Calculated properties

compound	space group	case	functional	remark	result	experimental value
Zn4Te3S	P-43m	-	DFT-PBEsol	-	birefringence n∥ − n⊥ relative to the optic axis 0.000	-
SrTaNO2	I4cm, no. 108	neutral O vacancy, pure-element reservoirs, 40-atom supercell	SevenNet-0+D3(BJ) (machine-learned potential)	-	ΔEf 6.20 eV	-
ordered Hg0.75Zn0.25Te	R3m, no. 160	-	DFT-PBEsol	-	mean atomic volume 32.8 Å³/atom	-
HfTiIr4Ga2	Cmmm, no. 65	-	DFT-PBEsol	-	mean atomic volume 14.8 Å³/atom	-
LaAgPb	P63mc	(11-20) surface, 4.9 Å film	HISS+SOC	-	ionization potential (IP) 3.93 eV	-
La5Y3S8	R-3m, no. 166	neutral Y vacancy, 32 atoms per supercell	DFT (r2SCAN)	-	mean outward NN displacement Δr around the defect 0.097 Å; largest displacement magnitude among host-lattice atoms 0.105 Å	-
Pu2O3	P-3m1, no. 164	(0001) surface, slab thickness = 11.7 Å	DFT (r2SCAN)	-	total magnetic moment per atom 2.00 μB/atom	-
Zr2Ti3Ir	R-3m, no. 166	-	r²SCAN+SOC	-	mean density of states in a window of roughly ±0.4 eV centred on EF 1.086 states/eV per atom	-
SnS2	Fd-3m	Fe substituting for Sn, 25% Fe	r²SCAN+rVV10	-	total spin magnetic moment of the cell 2 Bohr magnetons; maximum local spin moment 2.048 Bohr magnetons	-
MgScAu2	Fm-3m, no. 225	(110) surface, slab thickness = 7.0 Å	DFT-PBEsol	-	mean density of states in a window of roughly ±0.2 eV centred on EF 0.554 states/eV per atom	-
Ti3CN2	P4/nmm	(100) surface, 9.0 Å film	HSE12s	doubtful: it includes the strain energy of another functional's geometry	surface formation energy 3.42 J m⁻²	-
Ba4BiTeO	Cmcm, no. 63	neutral Ba vacancy (13-fold site), pure-element reservoirs, 28-atom supercell	PET-MAD-S 1.6 (machine-learned potential)	-	ΔEf 0.54 eV	-
Ti4FeNi	-	(110) thin film, thickness ≈ 8 Å, Co substituted for the outermost Fe	DFT (r2SCAN)	-	workfunction 4.10 eV	-
CaMg3	P63/mmc	-	r²SCAN+D4	-	mean density of states in a window of roughly ±0.2 eV centred on EF 0.560 states/eV per atom	-
TiFeIrGa	F-43m, no. 216	Pt replacing Ir, 1 of 8 replaced	r²SCAN+rVV10	doubtful	total spin magnetic moment of the cell 1.094 Bohr magnetons; maximum local spin moment 1.151 Bohr magnetons	-
ZnSnO3	R3m, no. 160	free-standing 2D crystal, 1 ML	optPBE-vdW	-	theoretical energy band gap 0.00 eV	bulk ZnSnO3 (R-3): band gap = 3.7 eV (powder, optical absorption)
Ta3B2	P4/mbm	Ca substituting for Ta (12-fold site), 1 in 18	DFT (r2SCAN)	-	substitution energy 4.58 eV	-
SrMgAgZn	R3m, no. 160	-	DFT-PBEsol	-	bulk modulus 36 GPa	-
CaSb2F12	P-1, no. 2	-	r²SCAN+rVV10	-	mean atomic volume 14.2 Å³/atom	-
La8Rh3Co	R-3m, no. 166	-	DFT-PBEsol	-	mean density of states in a window of roughly ±0.4 eV centred on EF 0.976 states/eV per atom	-
MgSc2MoO6	R3, no. 146	neutral Sc interstitial, 40 atoms per supercell	DFT-PBEsol	-	total spin magnetic moment of the cell 9 Bohr magnetons; maximum local spin moment 1.364 Bohr magnetons	-
ZrTi6Sb6	P6/mmm, no. 191	(10-11) surface, slab thickness = 8.6 Å	vdW-DF2	-	workfunction 4.39 eV	-
Cs8K2Cu2O4TeS	I4/mmm	-	GAM	doubtful	hole effective mass (harmonic mean over directions) 2.320 m_0	-
Ag4Cu	Cmcm, no. 63	(001) surface, slab thickness = 6.0 Å	DFT (LDA)	-	workfunction 4.51 eV	-